First-principles data

Crystal & Symmetry & Case & Theory & Result & expt. \\
\hline
tetragonal AlCo2 & P4/mmm, tetragonal & (1 1 0) surface & DFT (r2SCAN) & surface energy 2.22 J m-2 & - \\
cubic copper(I) tetracyanoborate & P-43m, cubic & Li(i) & the study of a defect (r²SCAN, against HSE06's band edges) & defect formation energy (DFE) with E_F at the center of the band gap, under defect-favoring growth conditions 1.41 eV; formation energy of the interstitial with the Fermi level at midgap, referenced to the pure element -0.50 eV & - \\
BaIn2P2 & P63/mmc & - & DFT (r2SCAN) & theoretical density 5.06 g/cc; signed distance to the hull of all other phases (positive above) -13 meV/atom; energy of cohesion 3.49 eV atom⁻¹ & - \\
Tl2Hg3Te4 & C2/c & (001) surface & r²SCAN+rVV10 & VBM depth below vacuum 4.89 eV & - \\
La2MgTiO6 & P21/c & neutral La vacancy, La-rich & DFT (r2SCAN) & formation energy 13.14 eV & - \\
cubic SnZr7Pb8O24 & Pm-3m, cubic & - & r²SCANh & net magnetization 0.00 μ_B/atom & - \\
GaTi8N4 & I4/m & (310) surface & DFT (r2SCAN) & E_vac − E_F 3.78 eV & - \\
tetragonal Sr3Ge2O7 & I4/mmm, tetragonal & - & r²SCAN+rVV10 & net magnetization 0.00 μ_B/atom & - \\
B2 ScIr & Pm-3m & - & r²SCAN+rVV10 & cell volume per atom 16.4 Å3/atom & volume = 16.48 Å³/atom (diffraction) \\
trigonal Al3Mn4V2 & P-3m1, trigonal & - & DFT (r2SCAN) & largest atomic magnetic moment 3.28 μ_B; saturation magnetisation μ_0M_s 0.00 T; abs((N_↑ − N_↓)/(N_↑ + N_↓)) at E_F 0.00 % & - \\
wolframite-type scandium tantalate & - & - & DFT (r2SCAN) & theoretical density 6.89 g/cc; signed distance to the hull of all other phases (positive above) -71 meV/atom; energy of cohesion 7.37 eV atom⁻¹ & - \\
trigonal V2Mg4O9 & P-3c1, trigonal & - & DFT (r2SCAN) & B_0 169 GPa & - \\
γ-magnesium orthogermanate & - & - & evGW0 from r²SCAN & minimum direct band gap (evGW0) 6.94 eV & Mg2GeO4 (spinel, Fd-3m): optical gap = 5.1 eV (film, spectroscopic ellipsometry) \\
monoclinic potassium hexabromohafnate & P21/c, monoclinic & - & r²SCAN+rVV10 & cell volume per atom 32.0 Å3/atom & - \\
Na2MgBr4 & Pbam & - & r²SCAN+rVV10 & shear elastic modulus 12 GPa; Young's modulus E 32 GPa & - \\
hexagonal C40 titanium disilicide & - & - & DFT (r2SCAN) & net magnetization 0.00 μ_B/atom & - \\